DFT (r2SCAN) run on zincblende SZn finished: V/N = 20 Å³ per atom [experiment: volume 19.09 Å³/atom (diffraction)]
hybrid DFT (HSE06) run on InS3Si (space group P-31m) finished: calculated minimum vertical gap between the valence and conduction bands = 2.91 eV
PBEsol, with the gap widened to HSE06's run on Cl4InNa (space group P2/c), carriers: electrons finished: electronic part of the relative permittivity after widening the bandgap to that of HSE06 = 2.9, static dielectric constant with the band gap corrected to the HSE06 value = 7.2
hybrid DFT (HSE06) run on As4HgMgSn2 (space group I-4) finished: calculated E_gap = 0.5 eV